We ran PET-MAD-S 1.6 (machine-learned potential) on Cu2AgI2Br2 (Cmm2, #35) (1 + 1 superlattice) and found that its V/N is 29.7 Å^3/atom.

When WTa (Pm-3m, #221) is calculated with EAM (force field), the V/N is 16.8 Å^3/atom.

When CuZr2AsP (P3m1, #156) (2 + 2 superlattice) is calculated with r²SCAN, the V/N is 17.3 Å^3/atom.

We ran Stillinger-Weber (force field) on Cd2Zn2SSeTe2 (P-4, #81) (2 + 2 superlattice) and found that its V/N is 27.2 Å^3/atom.

We ran r2SCAN+D3(BJ) on 1T-VSeS (P3m1, #156) (1 + 1 superlattice) and found that its V/N is 18.3 Å^3/atom.

We ran HSE06 on Lu2La2SiGeO (I4mm, #107) (1 + 1 superlattice) and found that its V/N is 23.4 Å^3/atom.

We ran r2SCAN+rVV10 on A15 Mo3Ge (Pm-3n) and found that its V/N is 14.9 Å^3/atom.

When Ti (P6/mmm, #191) is calculated with GGA-PBEsol, the V/N is 16.4 Å^3/atom. In the lab, Ti (P63/mmc) shows a volume of 17.66 Å³/atom (diffraction).

We ran PET-OMat-S (machine-learned potential) on Bi4Zn4SrBa (P4/mmm, #123) (1 + 1 superlattice) and found that its V/N is 28.8 Å^3/atom.

When Hg2Cd2SeTe3 (P3m1, #156) (4 + 4 superlattice) is calculated with SevenNet-l3i5+D3(BJ) (machine-learned potential), the V/N is 33.6 Å^3/atom.

We ran GGA-PBEsol on Al2NiCoTi (Pc, #7) (2 + 2 superlattice) and found that its V/N is 13.1 Å^3/atom.

When CoVSi (P6_3/mmc, #194) is calculated with GGA-PBEsol, the V/N is 11.5 Å^3/atom. In the lab, CoVSi (Pnma) shows a volume of 12.23 Å³/atom (293 K, diffraction).

When Ga3AsSb2 (F222, #22) is calculated with HSE06, the V/N is 21.8 Å^3/atom.

We ran PET-OMAD-S (machine-learned potential) on Cu6InSn (P4/mmm) (1 + 1 superlattice) and found that its V/N is 13.7 Å^3/atom.

When Zn2MgCaO2S2 (P3m1, #156) (2 + 2 superlattice) is calculated with r²SCAN, the V/N is 16.1 Å^3/atom.

We ran GGA-PBEsol on RhNiW (Amm2, #38) (1 + 1 superlattice) and found that its V/N is 13.2 Å^3/atom.

When InKS2 (C2, #5) is calculated with r²SCAN, the V/N is 35.0 Å^3/atom. As measured, InKS2 (C2/c) has a volume of 27.91 Å³/atom (diffraction).

When wolframite-type NbScO4 is calculated with MACE-MPA-0 (machine-learned potential), the V/N is 12.1 Å^3/atom.

We ran r²SCAN on Eu2Zn2SiGe (P-6m2) (1 + 1 superlattice) and found that its V/N is 22.2 Å^3/atom.

When ZrTiSi2 (Pmn21) is calculated with PET-MAD-S 1.6 (machine-learned potential), the V/N is 16.3 Å^3/atom.

When BiNi2Sb (Amm2, #38) is calculated with r²SCAN, the V/N is 17.7 Å^3/atom.

We ran r²SCAN on Ni2CuAuSn8 (P4/mmm) (1 + 1 superlattice) and found that its V/N is 21.9 Å^3/atom.

We ran r²SCAN on TiHfN (P2/m, #10) and found that its V/N is 13.9 Å^3/atom.

When NaLaNiCuAs2 (P-6m2) (2 + 2 superlattice) is calculated with AM05, the V/N is 20.0 Å^3/atom.

When fluorite-type Al2Pt is calculated with HSE06, the V/N is 17.2 Å^3/atom. When Al2Pt (Fm-3m) is measured, the volume is 17.20 Å³/atom (diffraction).

When USbAsO6 (C2/m, #12) (2 + 2 superlattice) is calculated with rVV10, the V/N is 14.8 Å^3/atom.

When ZrKO3 (C2/m, #12) is calculated with r²SCAN, the V/N is 14.5 Å^3/atom.

We ran HSE06 on Cu3FeSe4 (P-43m) and found that its V/N is 22.0 Å^3/atom.

When La2Ni2SnSiN2 (P21/m) (2 + 2 superlattice) is calculated with r2SCAN+rVV10, the V/N is 16.6 Å^3/atom.

When Co2Fe2SrBaP4 (C222, #21) (2 + 2 superlattice) is calculated with GGA-PBEsol, the V/N is 16.5 Å^3/atom.

We ran PET-OMat-S (machine-learned potential) on HfZrAg2Sn4 (P4mm) and found that its V/N is 21.8 Å^3/atom.

We ran GGA-PBEsol on Ni2Ga2Al (P-3m1) and found that its V/N is 13.4 Å^3/atom.